Calculated properties

Calculations on the (11-20) surface of CoPtNi (P3m1) (5.3 Å film) with DFT-PBE yield an E_vac − EF of 4.8 eV.

Calculations on a Pb dopant on a Bi site (site 3 of 3) in PtBi2 (platinum dibismuthide) (P31m) (dopant: Pb, 16.7%) with WC yield a density of electronic states g(E) within roughly 0.4 eV on either side of the Fermi level of 0.446 states/eV per atom.

Calculations on the (100) surface of orthorhombic PtSi (Pnma) (5.6 Å film) with DFT-PBE yield an E_vac − EF of 5.1 eV. In experiments on PtSi (Pnma), the work function is 4.97 eV.

Calculations on ReMoS2Te2 (Imm2) with PW91+SOC (remark: doubtful: the average over energy may be far from the value at the Fermi level itself, and can even change the other way) yield a density of electronic states g(E) within roughly 0.4 eV on either side of the Fermi level of 0.404 states/eV per atom.

With DFT (LDA), we obtain for a neutral Y vacancy in tetragonal YC2 (I4/mmm) (24-atom cell, C-rich) (remark: doubtful: it includes the strain energy of another functional's geometry) a defect formation enthalpy ΔHf of 5.2 eV.

With r2SCAN+rVV10, we obtain for Mo3S4SeTe (Cm) (remark: doubtful: it includes the strain energy of another functional's geometry) a formation energy per atom of -0.9 eV/atom.

With DFT-PBE, we obtain for a C dopant on a N site (site 2 of 4) in Sn3N4 (tin nitride) (P31c) (substituted fraction x = 1/16) (remark: doubtful) a total magnetization of the cell of 0.500 μB and a largest local magnetic moment (spin contribution) of 0.253 μB.

With DFT-r2SCAN, we obtain for Gd2LuScO6 (gadolinium lutetium scandium oxide) (P21/c) a largest local magnetic moment (spin contribution) of 6.757 μB.

With DFT-PBEsol, we obtain for the (11-20) surface of wurtzite InSb (P63mc) (9.2 Å film) an EA of 3.8 eV. In experiments on InSb (F-43m), the electron affinity is 4.4 eV.

Calculations on a neutral S vacancy in ordered CdSe0.5S0.5 (P-4m2) (32-atom supercell) with DFT-PBEsol yield an average outward displacement of the defect's nearest neighbors of -0.270 Å and a maximum atomic displacement in the host lattice of 0.625 Å.

With DFT-PBE, we obtain for ordered Hf0.75Zr0.25O2 (I-42m) a highest Γ-point phonon frequency of the simulation cell of 699.8 cm⁻¹ and a mixing energy relative to ZrO2 and HfO2 in the P42/nmc structure of 0.599 meV atom⁻¹.

Calculations on KLiTaNbO6 (C2) with DFT-PBEsol (remark: doubtful) yield a me* of 3.02 m_0.

With MACE-MPA-0 (machine-learned potential), we obtain for Pb3GeSi8 (Cm) a GH of 23.87 GPa, a VRH Young's modulus of 63.35 GPa and a highest Γ-point phonon frequency of the simulation cell of 401.8 cm⁻¹.

Calculations on K (potassium) (Im-3m) with DFT-PBE yield a V/N of 64 Å^3/atom. Measurements on it find a volume of 72.23 Å³/atom (78 K, diffraction).

Calculations on a neutral As vacancy in In3P2As (P3m1) (24-atom supercell) with DFT-r2SCAN (remark: doubtful: the moment doesn't fit the electron count, so bands are partly filled on this k-mesh) yield a calculated widest DOS gap near the Fermi level EF of 0.318 eV and a calculated HOMO-LUMO gap of 0.000 eV.

Calculations on P substituting for Ge (site 1 of 2) in Si5C2Ge3 (C2) (1 in 9) with RPBE (remark: doubtful: it includes the strain energy of another functional's geometry) yield an energy of substitution of 0.6 eV.